formula; space group; case; method; remark; result; measured
Cd3ZnSe3Te; R3m; neutral Se-on-Te antisite, 32-atom cell; DFT-HSE06; -; "calculated maximum gap around the Fermi energy 1.472 eV; calculated HOMO-LUMO energy gap ΔE_HL 1.472 eV"; -
theta-Al2O3; -; As_Al (4-fold site), 1 in 16; mBJ; -; "calculated maximum gap around the Fermi energy 4.249 eV; calculated HOMO-LUMO energy gap ΔE_HL 4.249 eV"; undoped Al2O3 (θ, C2/m): band gap = 7.4 eV
Ga2Si2O7; P21/c; Pb_Ga, 1 in 8; DFT-PBEsol; -; "calculated maximum gap around the Fermi energy 2.173 eV; calculated HOMO-LUMO energy gap ΔE_HL 0.000 eV"; -
InAlO3; R3; Sn_Al (site 2 of 2), 1 in 8; DFT-HSE06; -; "calculated maximum gap around the Fermi energy 3.642 eV; calculated HOMO-LUMO energy gap ΔE_HL 0.000 eV"; -
Mg2Ge2PAs3; C2; Sn substituting for Ge, 1 in 8; DFT-r2SCAN; -; "calculated maximum gap around the Fermi energy 1.397 eV; calculated HOMO-LUMO energy gap ΔE_HL 1.397 eV"; -
MgMo3S4; P-1; Sc_Mg, 1 in 4; DD-RSH-CAM; -; "calculated maximum gap around the Fermi energy 1.074 eV; calculated HOMO-LUMO energy gap ΔE_HL 0.440 eV; total magnetization of the cell 1 μ_B; maximum site-projected spin moment 0.326 μ_B"; -
PH4I; P4/nmm; -; HSE06+D3(BJ); -; "calculated maximum gap around the Fermi energy 4.829 eV; calculated HOMO-LUMO energy gap ΔE_HL 4.829 eV"; -
Ba3V2O8; R-3m; -; PBE0; -; "calculated maximum gap around the Fermi energy 6.228 eV; calculated HOMO-LUMO energy gap ΔE_HL 6.228 eV"; optical gap = 4.0 eV (rhombohedral, fundamental absorption boundary, optical absorption)
GaAl2N2P; P1; Sc_Al (site 3 of 4), 1 in 8; PBE0; -; "calculated maximum gap around the Fermi energy 1.806 eV; calculated HOMO-LUMO energy gap ΔE_HL 1.806 eV"; -
Cs2PbZn2S4; C2/m; Sb_S (3-fold site), 1 in 12; DSH; -; "calculated maximum gap around the Fermi energy 1.681 eV; calculated HOMO-LUMO energy gap ΔE_HL 0.979 eV; total magnetization of the cell 1 μ_B; maximum site-projected spin moment 0.174 μ_B"; -
WMoSe2Te2; Pmm2; Sb_Te (next to 3 W), 1 in 8; HSE06+D3(BJ); -; "calculated maximum gap around the Fermi energy 0.778 eV; calculated HOMO-LUMO energy gap ΔE_HL 0.000 eV"; -
MgPb2Se3; P-3m1; I_Se (next to 6 Pb), 1 in 12; DFT-HSE06; -; "calculated maximum gap around the Fermi energy 0.642 eV; calculated HOMO-LUMO energy gap ΔE_HL 0.000 eV"; -
Cs3KAu2P2; Pm; neutral F_i, 32-atom cell; DFT-HSE06; -; "calculated maximum gap around the Fermi energy 1.009 eV; calculated HOMO-LUMO energy gap ΔE_HL 0.371 eV; total magnetization of the cell 1 μ_B; maximum site-projected spin moment 0.228 μ_B"; -
Cu2CdGeS2Se2; C2; Hg_Cd, 1 in 4; DFT-HSE06; -; "calculated maximum gap around the Fermi energy 1.139 eV; calculated HOMO-LUMO energy gap ΔE_HL 1.139 eV"; -
3R delafossite YCuO2; -; Co_Cu, 1 in 7; PBEsol+SOC; doubtful; calculated maximum gap around the Fermi energy 0.901 eV; undoped YCuO2 (phase not stated): optical gap = 3.5 eV
Rb2MgCdF6; P4/mmm; O_F (next to 2 Cd), 1 in 18; r2SCANh; doubtful; calculated maximum gap around the Fermi energy 3.115 eV; -
Ba2CN2Br2; C2/m; -; DFT-r2SCAN; -; "calculated maximum gap around the Fermi energy 4.312 eV; calculated HOMO-LUMO energy gap ΔE_HL 4.312 eV"; -
zincblende ZnSe; F-43m; Ni_Zn, 25% Ni; r2SCANh; doubtful: the run may have ended in a false, metastable or unconverged electronic or spin state; "calculated maximum gap around the Fermi energy 0.772 eV; calculated HOMO-LUMO energy gap ΔE_HL 0.772 eV; maximum site-projected spin moment 1.571 μ_B"; undoped ZnSe (F-43m): band gap = 2.58 eV (298 K)
β-cristobalite SiO2; I-42d; Zn_Si, 1 in 8; DFT-HSE06; -; "calculated maximum gap around the Fermi energy 5.171 eV; calculated HOMO-LUMO energy gap ΔE_HL 1.320 eV; total magnetization of the cell 2 μ_B; maximum site-projected spin moment 0.385 μ_B"; undoped SiO2 (amorphous, fused silica): band gap = 9.0 eV (298 K)
ScAlNb2O8; Cm; -; DFT-r2SCAN; -; "calculated maximum gap around the Fermi energy 3.764 eV; calculated HOMO-LUMO energy gap ΔE_HL 3.764 eV"; -
FrY2F7; Cmmm; neutral V_F (site 2 of 3), 30-atom cell; DFT-PBEsol; -; "calculated maximum gap around the Fermi energy 4.638 eV; calculated HOMO-LUMO energy gap ΔE_HL 0.828 eV"; -
RbLiSnF6; P312; neutral F vacancy, 27-atom cell; DFT-HSE06; -; "calculated maximum gap around the Fermi energy 4.075 eV; calculated HOMO-LUMO energy gap ΔE_HL 2.094 eV; total magnetization of the cell 1 μ_B"; -
Zn3SSe2; I-4m2; -; DFT-HSE06; -; "calculated maximum gap around the Fermi energy 2.641 eV; calculated HOMO-LUMO energy gap ΔE_HL 2.641 eV"; -
CuCNS; P63mc; I_S, 1 in 8; DD-RSH-CAM; doubtful; calculated maximum gap around the Fermi energy 2.522 eV; undoped CuCNS (P63mc): band gap = 3.6 eV
H8CdCuO4Cl4; P-1; -; DFT-HSE06; doubtful; calculated maximum gap around the Fermi energy 3.310 eV; -
Ga3Al2As3Sb2; Imm2; neutral Al vacancy (next to 2 As and 2 Sb), 30-atom cell; DFT-HSE06; -; "calculated maximum gap around the Fermi energy 0.290 eV; calculated HOMO-LUMO energy gap ΔE_HL 0.000 eV"; -
Mg2Zn3S4Se; Imm2; neutral V_Zn (site 1 of 3), 30-atom cell; DFT-HSE06; doubtful: the moment doesn't fit the electron count, so bands are partly filled on this k-mesh; "calculated maximum gap around the Fermi energy 3.020 eV; calculated HOMO-LUMO energy gap ΔE_HL 0.000 eV; total magnetization of the cell 1 μ_B; maximum site-projected spin moment 0.207 μ_B"; -
LiAgSO4; I-4; Hg_Ag, 1 in 5; mBJ; -; "calculated maximum gap around the Fermi energy 2.576 eV; calculated HOMO-LUMO energy gap ΔE_HL 2.279 eV"; -
GeHfO3; R3m; Al_Ge, 1 in 7; MS-B86bl; -; "calculated maximum gap around the Fermi energy 1.964 eV; calculated HOMO-LUMO energy gap ΔE_HL 1.964 eV"; -
Ag4TiSe4; I-4; Te_Se, 1 in 20; DFT-HSE06; -; "calculated maximum gap around the Fermi energy 1.938 eV; calculated HOMO-LUMO energy gap ΔE_HL 1.938 eV"; -
Cs3RbCu2As2; Pm; -; DFT-HSE06; -; "calculated maximum gap around the Fermi energy 1.607 eV; calculated HOMO-LUMO energy gap ΔE_HL 1.607 eV"; -
GaCl; C2/m; neutral Ga_i, 32-atom cell; HSE06+D3(BJ); -; "calculated maximum gap around the Fermi energy 0.445 eV; calculated HOMO-LUMO energy gap ΔE_HL 0.000 eV"; -